First-principles data

Mo3RuC2N2 (P-3m1) by r²SCAN -> density of electronic states g(E) within roughly 0.4 eV on either side of the Fermi level 0.541 states/eV per atom
iridium oxide (Pa-3), bromine atom occupying an oxygen lattice site, substitution level 1/16 by mBEEF -> density of electronic states g(E) within roughly 0.4 eV on either side of the Fermi level 0.632 states/eV per atom
Fr2NbSeBr5 (I4mm), (100) surface, 3.8 Å film by r²SCAN -> surface energy 0.12 J/m²
GaIn₂P₂Sb (Cm), zinc atom occupying an indium lattice site (next to 3 P and 1 Sb), substitution level 1/12 by PBEsol+D3 (remark: doubtful: it includes the strain energy of another functional's geometry) -> substitution energy E_sub 0.01 eV
Pd₄TaMg₃ (P4/mmm), niobium atom occupying a tantalum lattice site, substitution level 1/4 by GGA-PBEsol -> density of electronic states g(E) within roughly 0.4 eV on either side of the Fermi level 0.413 states/eV per atom
Rb₅Cl₄I (C2/m) by PET-OMat-S (machine-learned potential) -> Hill-averaged shear modulus GH 6.83 GPa, aggregate Young's modulus Y (VRH) 17.31 GPa, ν_VRH 0.268, speed of sound (longitudinal, polycrystalline) 2.745 km/s, shear sound speed (polycrystalline) 1.546 km/s, Debye temperature (elastic) 149.2 K
corundum-type titanium(III) oxide (R-3c), aluminum atom occupying a titanium lattice site, substitution level 1/16 by GFN1-xTB (tight binding) -> density of electronic states g(E) within roughly 0.4 eV on either side of the Fermi level 1.432 states/eV per atom
wurtzite indium phosphide (P6₃mc) by HSE -> calculated widest DOS gap near the Fermi level EF 1.515 eV, calculated HOMO-LUMO energy gap ΔEHL 1.515 eV [experimental value: InP (P63mc): band gap = 1.42 eV (nanostructure, 300 K, photoluminescence)]
germanium monosulfide (P6₃mc), ultrathin sheet, 2 monolayers by rVV10 -> calculated Eg 1.11 eV [experimental value: GeS (Pnma): band gap = 1.6 eV (nanostructure, 60 layers, absorption edge)]
NiFeSe₄ (C2/m), manganese atom occupying a nickel lattice site, substitution level 1/6 by PBEsol+DMFT -> long-time d-shell moment in the paramagnet (maximum over sites) 3.097 μ_B, largest instantaneous d-electron local moment 3.345 μ_B
Pb₂Pd, (100)-oriented film, thickness ~14 Å, Sn replacing the outermost Pb atoms by GGA-PBEsol (remark: doubtful) -> density of electronic states g(E) within roughly 0.2 eV on either side of the Fermi level 0.590 states/eV per atom
AlNiRuNb (I-4m2), neutral aluminum-on-nickel antisite defect, relative to the pure elements, supercell of 32 atoms by PET-OMat-S (machine-learned potential) -> formation enthalpy 0.17 eV
CdZn3S3Se (Cm) by r²SCAN -> average electron effective mass 0.17 m_e
Al₃CuFe₂ (P4/mmm) by r²SCAN (remark: doubtful) -> mean atomic volume 12.6 Å3/atom
vacancy-ordered double perovskite rubidium hexachlorozirconate (Fm-3m), neutral chlorine self-interstitial, relative to the pure elements, supercell of 36 atoms by GGA-PBEsol -> formation enthalpy 0.99 eV
Co₄ScMgB₄ (P4/mmm), neutral magnesium vacancy defect, calculated in a cell of 40 atoms by HISS -> density of electronic states g(E) within roughly 0.4 eV on either side of the Fermi level 0.216 states/eV per atom
Heusler InPd₂Dy by GGA-PBEsol -> density of electronic states g(E) within roughly 0.4 eV on either side of the Fermi level 1.844 states/eV per atom, spin polarization P close to the Fermi level -72.19 %, maximum atom-resolved spin moment 4.688 μ_B
CdPb₅S₆ (C2/m), (100) slab, 10.1 Å thick film by HISS+SOC -> calculated Eg 1.55 eV
Cu₁₆Rh₄TiTa₃ (P-43m) by GGA-PBEsol -> density of electronic states g(E) within roughly 0.4 eV on either side of the Fermi level 0.479 states/eV per atom, energy relative to the composition-weighted average of TaRhCu₄ and TiRhCu₄ in their F-43m forms -3.691 meV/atom
VH₄O₂Cl₂ (C2/m) by rev-vdW-DF2+U (remark: not the ground state) -> maximum atom-resolved spin moment 2.715 μ_B
W₂GaCuO₈ (C2/c), phosphorus atom occupying an oxygen lattice site (next to 1 Cu and 2 W), substitution level 1/32 by GGA-PBEsol -> substitution energy E_sub 5.41 eV
PdPtSc₂ (P4/mmm), neutral palladium-on-platinum antisite defect, relative to the pure elements, supercell of 32 atoms by r²SCAN -> formation enthalpy 0.80 eV
Au₂As₂SeS (Pc) by r2SCAN+D3(BJ) -> E_form -0.12 eV atom⁻¹
Ca2WO5 (C2) by r²SCAN -> calculated Eg 3.95 eV